Formula; Symmetry; Case; Theory; Remark; Result; measured
Ni3PtGeSi3; Pm, #6; -; PBE; -; "mass density 8.166 g/cc; avg. NN distance rNN 2.345 angstrom; lattice parameter a 5.328 angstrom; lattice parameter b 3.457 angstrom; lattice parameter c 5.830 angstrom; β (conventional cell) 90.11 degrees"; -
rucklidgeite (PbBi2Te4); -; free-standing 2D crystal, 1-layer-thick film; LDA; -; conduction band minimum below the vacuum level 4.50 eV; -
SrSi2; R-3m; (11-20) surface, 7.8 Å film; PBEsol; -; "avg. NN distance rNN 2.565 angstrom; film thickness t from the outermost nuclear positions 6.171 angstrom; minimum distance between any two atoms 2.305 angstrom"; -
Ca2Br3Cl; Pm, #6; -; MS2; doubtful: it includes the strain energy of another functional's geometry; E_form -2.32 eV/atom; -
VTaSe4; Cmmm, #65; -; WC; -; theoretical band-gap energy 0.00 eV; -
KNa2CoF6; Fm-3m; -; PBEsol; -; maximum local spin moment 3.105 Bohr magnetons; -
SnPtS2Se2; C2/m, #12; free-standing 2D crystal, number of layers: 3; PBE+D3(BJ); doubtful; effective mass of electrons 0.52 m₀; -
(100)-oriented NaAlGe surface; P4/nmm, #129; 10.5 Å slab; PBE+D3(BJ); -; E_vac − EF 3.50 eV; -
Si2CGe; R3m, #160; -; PBE; -; DOS within ~0.4 eV of EF 0.216 states/eV per atom; -
(111)-oriented Ba surface; Fm-3m, #225; 7.1 Å slab; WC; doubtful: it includes the strain energy of another functional's geometry; γ_surf 0.32 J m-2; -
BiCu; P63/mmc, #194; neutral Bi_{Cu} center, supercell size: 32 atoms; PBEsol; -; DOS within ~0.4 eV of EF 0.427 states/eV per atom; -
(001)-oriented In surface; I4/mmm, #139; 13.6 Å slab; r2SCAN; doubtful; E_vac − EF 4.12 eV; In (I4/mmm): work function = 4.1 eV
Bi2InSbTe6; Pm, #6; free-standing 2D crystal, 1-layer-thick film; PBE+D3(BJ); -; E_form -0.11 eV/atom; -
ScInN2; R-3m; (11-20) surface, 11.5 Å film; r2SCAN; -; theoretical direct band gap 0.643 eV; -
InAlN2; P3m1, #156; -; PET-OMat-S (machine-learned potential); -; volume 13.2 Å³ per atom; -
Y4Sc2AlInN8; P1; -; MACE-MPA-0 (machine-learned potential); -; B0 147 GPa; -
(11-20)-oriented AlBNP surface; P3m1, #156; 9.5 Å slab; rev-vdW-DF2; -; theoretical direct band gap 1.661 eV; -
Na2CdSn; P63/mmc; neutral Cd-on-Na antisite, 32-atom cell, from the pure elements; PBEsol; doubtful; formation energy 0.89 eV; -
La2NbCrGe6; P-3m1, #164; -; r2SCAN; -; DOS within ~0.4 eV of EF 0.406 states/eV per atom; -
(010)-oriented CdZn2Se3 surface; Imm2, #44; 6.2 Å slab; PBE; -; VBM depth below vacuum 5.75 eV; -
(100)-oriented Cu2Sb-type Fe2As surface; -; 9.2 Å slab; PBE; -; net magnetic moment μ 1.40 Bohr magnetons per atom; -
Ag; -; (0001) slab, thickness ≈ 7 Å, Cu substituted for the outermost Ag; WC; -; theoretical band-gap energy 0.00 eV; -
Y2TaNbO8; C2, #5; -; PBEsol; doubtful: it includes the strain energy of another functional's geometry; E_form -3.29 eV/atom; -
TiNbCN; P-1; neutral N vacancy (next to 2 Nb and 4 Ti), 32-atom cell, from the pure elements; PET-OMAD-S (machine-learned potential); -; formation energy 2.44 eV; -
TaWSSe3; P3m1, #156; neutral S_{W} center, 24-site supercell, all Δμ = 0 relative to the elemental phases; MS2; doubtful: it includes the strain energy of another functional's geometry; formation energy 5.73 eV; -
(10-10)-oriented NiAs-type SnCu surface; P63/mmc, #194; 7.1 Å slab; PBE; -; DOS within ~0.2 eV of EF 0.487 states/eV per atom; -
SnSi5; P3m1; (11-20) surface, 4.0 Å film, hydrogen-capped; PBEsol; -; "distance between the slab's top and bottom atomic planes, not counting H 2.157 angstrom; closest contact distance among atoms other than hydrogen 2.338 angstrom"; -
InGaSb2; Pmn21; -; PET-OMAD-S (machine-learned potential); -; volume 31.5 Å³ per atom; -
4H-SiC; -; neutral C_{i} center, supercell size: 32 atoms; HSE06; -; theoretical gap between the highest occupied and lowest unoccupied levels 1.168 eV; -
La4N3H2F; P2/m, #10; -; PET-MAD-S 1.6 (machine-learned potential); doubtful: the cell and its end members may not have kept one structure; ΔE_mix vs. P2/m La4N3F3 and P2/m La4N3H3 6.670 meV/atom; -
Zr5Al2C3; C2/m; B substituting for C (site 2 of 2), 1 in 9; r2SCAN; doubtful: it includes the strain energy of another functional's geometry; ΔE_sub 1.35 eV; -
InGaZnO4; R3m; (11-20) surface, 4.9 Å film; HSE06; -; theoretical direct band gap 2.727 eV; bulk InGaZnO4 (R-3m): band gap = 3.27 eV (powder, optical gap)